{"compound": "AlGaV2Se8", "space_group": "C2", "system": "(001) plane strained biaxially by +1.5%", "method": "PBE0+D3(BJ)-ATM", "theoretical lowest direct band-gap energy E_dir [eV]": 1.634}
{"compound": "Ga2PAs", "space_group": "P3m1", "method": "HSE06@PBE", "theoretical lowest direct band-gap energy E_dir [eV]": 1.618, "expt.": "GaP0.5As0.5 (alloy, F-43m): smallest direct gap = 2.04 eV (polycrystal, 1e+17 carriers per cm³, 300 K, electroreflectance)"}
{"compound": "YGa3O6", "space_group": "R3", "system": "(0001) plane strained biaxially by -1%", "method": "r²SCAN+D3(BJ)-ATM", "theoretical lowest direct band-gap energy E_dir [eV]": 4.117}
{"compound": "antifluorite Na2Se", "space_group": "Fm-3m", "method": "PBE+D3(BJ)", "theoretical lowest direct band-gap energy E_dir [eV]": 2.037}
{"compound": "K3TeF", "space_group": "Pm-3m", "system": "(001) plane strained biaxially by -2.4%", "method": "PBE+D3", "remark": "doubtful", "theoretical lowest direct band-gap energy E_dir [eV]": 2.592}
{"compound": "GaB5N6", "space_group": "P-62m", "system": "(11-20) plane strained biaxially by -0.8%", "method": "HSE06@PBE", "theoretical lowest direct band-gap energy E_dir [eV]": 5.269}
{"compound": "CdCl2", "system": "sheet", "method": "HSE06@PBE", "theoretical lowest direct band-gap energy E_dir [eV]": 5.289}
{"compound": "InGaS2", "space_group": "R3m", "method": "GW (G0W0@PBE)", "theoretical lowest direct band-gap energy E_dir [eV]": 1.869}
{"compound": "HfZrGe2O8", "space_group": "P-4m2", "system": "lattice parameters set to HfZrTi2O8 values", "method": "LAK", "theoretical lowest direct band-gap energy E_dir [eV]": 3.876}
{"compound": "HfZrTi2O8", "space_group": "Cmm2", "method": "LDA+U", "theoretical lowest direct band-gap energy E_dir [eV]": 2.518}
{"compound": "wurtzite MgTe", "space_group": "P63mc", "system": "(10-10) plane strained biaxially by +4.5%", "method": "GW (G0W0@PBE)", "theoretical lowest direct band-gap energy E_dir [eV]": 3.136, "expt.": "unstrained MgTe (β, wurtzite, P63mc): band gap = 3.49 eV (direct)"}
{"compound": "InGaP2", "space_group": "P3m1", "system": "+2.4% biaxial strain in the (0001) plane, other dimensions held", "method": "GW (G0W0@LDA)", "theoretical lowest direct band-gap energy E_dir [eV]": 0.965, "expt.": "unstrained InGaP2 (alloy, F-43m): band gap = 1.9 eV (295 K)"}